Calculated properties

When Pb2SnSTe2 (space group Imm2, #44) is calculated with AM05, the average volume per atom is 30.2 Å3/atom. In experiments on unstrained Cu3Al (β1, BiF3 type, Fm-3m), a = 5.84 Å (listed for 300-600 C). When beta1-Cu3Al (space group Fm-3m, #225) (under uniaxial strain of -1.5% in the [111] direction) is calculated with r2SCAN, the lattice parameter a is 5.764 Å, the ρ is 7.551 g cm⁻³, the nearest-neighbor distance averaged over all atoms is 2.466 Å, the distance from copper to the closest atom in its first coordination shell is 2.466 Å, the maximum first-shell Cu–neighbour separation r_max is 2.506 Å and the mean lateral strain ε_lat is 0.265 %. We ran PBEsol on SrZnSb (space group P63/mmc, #194) and found that its ab-plane ρ × λ is 14.95 10⁻¹⁶ Ω m², its ρλ figure of merit for c-axis transport is 35.84 10⁻¹⁶ Ω m², its Poisson's ratio from the Hill-averaged bulk and shear moduli is 0.240, its aggregate compressional wave velocity VP is 3.781 km s⁻¹, its aggregate shear-wave velocity VS is 2.211 km s⁻¹ and its elastic Debye temperature θD is 244.3 K. When chalcopyrite-type BeSiP2 is calculated with r2SCAN, the ρ is 2.463 g cm⁻³, the nearest-neighbor distance averaged over all atoms is 2.194 Å, the lattice parameter a is 5.117 Å, the c-axis lattice parameter is 10.20 Å and the Be-site bond length averaged over the 4 nearest neighbours is 2.174 Å. We ran r2SCAN on IrBiS (space group P213) and found that its average volume per atom is 19.8 Å3/atom. When YLu2Cd3 (space group P-3m1, #164) is calculated with PBEsol, the ΔEf is -0.33 eV atom⁻¹. In experiments on ZnSiP2 (I-42d), the density is 3.39 g/cm³ (X-ray). When ZnSiP2 (space group P-4m2) is calculated with HSE06, the ρ is 3.389 g cm⁻³, the nearest-neighbor distance averaged over all atoms is 2.297 Å and the mean Si–neighbor distance (4 nearest neighbors) is 2.280 Å. We ran r2SCAN on KY2NbO6 (space group C2/m) and found that its computed minimum direct energy gap is 4.254 eV. We ran r2SCAN+D3(BJ) on AgAlO2 (space group P63/mmc) (+0.75% biaxial strain in the (11-20) plane) and found that its strain energy is 1.705 meV/atom and its ⟨σ∥⟩ (tension positive) is 3.300 GPa. When CaZr2Ni2 (space group I4/mmm, #139) is calculated with r2SCAN-L, the average volume per atom is 20.5 Å3/atom. We ran HSE06 on CdPbF6 (space group R-3, #148) and found that its computed energy band gap is 4.30 eV. We ran PET-OMat-S (machine-learned potential) on Ga3In2Bi3Sb2 (space group C2) and found that its elastic Debye temperature θD is 176.7 K. We ran r2SCAN on CaNiC2 (space group Amm2, #38) and found that its ΔEf is -0.32 eV atom⁻¹. When ordered Sr1.5Ca0.5Si0.5Ge0.5O4 (space group C2, #5) is calculated with r2SCAN+D3(BJ), the ΔE_mix vs. F222 Sr4SiGeO8 and F222 Ca4SiGeO8 is 9.085 meV/atom. As measured, unstrained TiPdGe (P-62m) has a volume of 15.52 Å³/atom (293 K, diffraction). When TiPdGe (space group P-62m, #189) (under uniaxial strain of -1% in the [11-20] direction) is calculated with PBEsol, the average volume per atom is 15.2 Å3/atom. When RbCdIrBr4Cl2 (space group C2, #5) is calculated with r2SCAN+D3(BJ)-ATM+SOC, the ΔEf is -1.20 eV atom⁻¹. We ran HSE06 on HfMnRu2 (space group P4/mmm, #123) and found that its average volume per atom is 15.4 Å3/atom. When HfPd2P2 (space group P-3m1, #164) is calculated with r2SCAN+rVV10, the N(E) within ~0.2 eV of EF is 0.589 states/eV per atom. When MgCdCu (space group P4/nmm) (on the lattice of MgAgCu) is calculated with SCAN+rVV10, the N(E) within ~0.2 eV of EF is 0.215 states/eV per atom. We ran r2SCAN on Mg3ZnO4 (space group P-6m2) and found that its lattice parameter a is 3.477 Å, its c-axis lattice parameter is 8.441 Å, its ρ is 3.802 g cm⁻³, its nearest-neighbor distance averaged over all atoms is 2.007 Å, its distance from magnesium to the closest atom in its first coordination shell is 2.007 Å and its maximum first-shell Mg–neighbour separation r_max is 2.113 Å. We ran HSE06 on Ti3ZnN (space group Pm-3m, #221) and found that its N(E) within ~0.2 eV of EF is 0.452 states/eV per atom. When Hf4ZnGaO2 (space group P-6m2, #187) is calculated with SevenNet-0 (machine-learned potential), the minimum optical phonon frequency ω_min at the Γ point (imaginary modes negative) is 52.70 cm-1. When CsSiH3 (space group P21/m, #11) is calculated with LDA, the ΔEf is -0.25 eV atom⁻¹. When unstrained CdAl2S4 (tetragonal, I-4) is measured, the band gap is 4.2 eV (approximate). We ran r2SCAN on cadmium thioaluminate (space group P-42m, #111) (using the MgAl2S4 cell parameters) and found that its computed energy band gap is 3.12 eV.